| formula | symmetry | functional | volume [Å³/atom] | experiment |
|---|---|---|---|---|
| Pd5In | C2/m | DFT-r2SCAN | 16 | - |
| Mg₄NiRh₃ | R3̄m, no. 166 | DFT-r2SCAN | 14 | - |
| K2Na2TeS | P4mm | r2SCAN+rVV10 | 30 | - |
| La₃YSb₂ | Immm, no. 71 | r2SCAN+rVV10 | 32 | - |
| MgZr2C | R-3m | DFT-r2SCAN | 19 | - |
| PbZrO₃ | R3̄, no. 148 | r2SCAN+rVV10 | 16 | PbZrO3 (Pbam): volume 14.27 Å³/atom (100 K, diffraction) |
| BaCd₂ | Imma, no. 74 | DFT-r2SCAN | 32 | - |
| IrIn₄S | Imma, no. 74 | DFT-r2SCAN | 23 | - |
| RbNa₃Zn₂Sn₂ | Pm, no. 6 | DFT-r2SCAN | 30 | - |
| KGaH₂ | Cmcm, no. 63 | DFT-r2SCAN | 18 | - |
| Zr4CoBi2 | I4/mcm | DFT-r2SCAN | 23 | - |
| Hf₂Co₅ZnB₂ | P4/mbm, no. 127 | DFT-r2SCAN | 11 | - |
| Mg₂Hf₂Ir₃ | R3̄m, no. 166 | DFT-r2SCAN | 18 | - |
| Rb2MnZr3S8 | R3m | r2SCAN+rVV10 | 28 | - |
| LiRuF5 | C2/c | DFT-r2SCAN | 13 | - |
| Dy3CoGaS7 | P63 | DFT-r2SCAN | 20 | - |
| YAu₂Zn₆ | P4/mmm, no. 123 | DFT-r2SCAN | 17 | - |
| CsCmTe₄ | P4/nbm, no. 125 | r2SCAN+rVV10 | 38 | - |
| AgBi₂InS₅ | Cmc2₁, no. 36 | DFT-r2SCAN | 25 | - |
| In₁₁Te₁₆ | P4̄m2, no. 115 | r2SCAN+rVV10 | 34 | - |
| V₃Te₄Se₂ | C2/m, no. 12 | r2SCAN+rVV10 | 24 | - |
| SrAu2 | Imma | DFT-r2SCAN | 25 | volume 24.15 Å³/atom (diffraction) |
| BaCaCu₂ | Amm2, no. 38 | DFT-r2SCAN | 29 | - |
| HgIn₂Ga₂Cl₆ | P1̄, no. 2 | r2SCAN+rVV10 | 29 | - |
| Ca₂Pd₄Sn₃ | Cmce, no. 64 | DFT-r2SCAN | 21 | - |
| Rb₂KAgF₅ | C2/m, no. 12 | DFT-r2SCAN | 19 | - |
| CaLaAgSi3 | Fmmm | DFT-r2SCAN | 22 | - |
| MgPtIn₄ | I4/mcm, no. 140 | DFT-r2SCAN | 22 | - |
| SrAg₅Al₂ | Immm, no. 71 | DFT-r2SCAN | 21 | - |
| CaZnCl₄ | I4₁/a, no. 88 | DFT-r2SCAN | 23 | - |
| ZrCo₆Si₆ | P6/mmm, no. 191 | DFT-r2SCAN | 12 | - |
| KAg₃Mg₄F₁₂ | Im3̄, no. 204 | DFT-r2SCAN | 12 | - |